Crystal	Symmetry	Case	expt.	Method	Remark	Result
NaLiBeS2	Ima2	-	-	r²SCAN	-	volume 16.7 Å³ per atom
rhombohedral CdGa<sub>4</sub>Bi<sub>4</sub>Se	R3m	-	-	HISS	-	volume 30.8 Å³ per atom
trigonal HgZn<sub>3</sub>Se<sub>3</sub>Te	P3m1	-	-	PBEsol	-	bulk modulus 55 GPa
NiPd3Si8	Pm-3m	-	-	r²SCAN	doubtful	energy of mixing from NiSi2 and PdSi2 in the Fm-3m structure 10.20 meV/atom
IrRh7	Fm-3m	-	-	rMS-RPBEl	-	formation energy -0.01 eV per atom
trigonal CoPdAg<sub>2</sub>In	P3m1	+1.6% biaxial strain in the (0001) plane	-	r²SCAN	without LO-TO splitting	highest zone-center phonon 199 cm⁻¹
trigonal VTaCSe<sub>2</sub>	P3m1	+0.75% biaxial strain in the (11-20) plane	-	rVV10	-	volume 16.9 Å³ per atom
Na3AuO	Pm-3m	+3% biaxial strain in the (001) plane, other dimensions held	-	PBEsol	-	energy relative to the unstrained cell 8.134 meV/atom; mean in-plane stress, positive in tension 2.164 GPa
hexagonal TiC	P-6m2	-	-	PBEsol	-	density of states within about 0.2 eV of the Fermi level 0.184 states/eV per atom; mean Fermi velocity 2.593 10⁵ m/s
orthorhombic Ni<sub>9</sub>Fe<sub>2</sub>Sn	Immm	-	-	PBEsol	-	density 9.369 g/cm³; mean distance to the nearest neighbour 2.426 Å; lattice constant a 3.550 Å; lattice constant b 7.097 Å; lattice constant c 10.68 Å; mean distance from Sn to its 12 nearest neighbours 2.580 Å
tetragonal ZrAl<sub>2</sub>Ge	I4/mmm	-	-	MS-PBEl	-	density of states within about 0.2 eV of the Fermi level 0.401 states/eV per atom; mean Fermi velocity 5.225 10⁵ m/s
monoclinic Hg<sub>2</sub>Sn<sub>2</sub>BiAs<sub>3</sub>	C2	-	-	r²SCAN	-	formation energy 0.01 eV per atom
tetragonal BaPd<sub>2</sub>P<sub>4</sub>	I4/mmm	-	-	PBEsol	-	density of states within about 0.2 eV of the Fermi level 0.281 states/eV per atom
anticotunnite Li<sub>2</sub>O	-	-	Li2O (Fm-3m): volume = 8.26 Å³/atom (diffraction)	rigid-ion Morse (force field)	-	volume 7.8 Å³ per atom
hexagonal TiSeTe	P6<sub>3</sub>mc	-	-	r2SCAN+rVV10	-	formation energy -1.07 eV per atom
rhombohedral ScIn<sub>3</sub>GaN<sub>5</sub>	R3m	-	-	PBEsol	-	calculated smallest direct gap 0.464 eV
tetragonal Sc<sub>3</sub>Ni<sub>2</sub>Cd	P4/mmm	-	-	PBEsol	-	volume 17.2 Å³ per atom
orthorhombic NiAlGa	Amm2	on the lattice of NiZnGa	-	PET-OMat-S (machine-learned potential)	without LO-TO splitting	highest zone-center phonon 374 cm⁻¹
BaCa2SeO6	R-3	-	-	HSE06	-	calculated band gap 4.63 eV
tetragonal MgZn<sub>3</sub>S<sub>4</sub>	P-4m2	-	-	WC	-	formation energy -0.97 eV per atom
Bi2ZrO5	Cmc21	-	-	DD-RSH-CAM	-	calculated band gap 4.60 eV
rhombohedral KYSSe	R3m	-	-	PBEsol	-	hole mass (harmonic mean over directions) 0.482 m_e
Li2MgCdN2	R3m	on the lattice of Li2MgZnN2	-	r²SCAN	-	mean distance to the nearest neighbour 2.054 Å; mean distance from the Cd site to its 10 nearest neighbours 2.361 Å
Sr2TaO4	I4/mmm	at 2 GPa	-	MACE-MPA-0 (machine-learned potential)	-	volume 14.6 Å³ per atom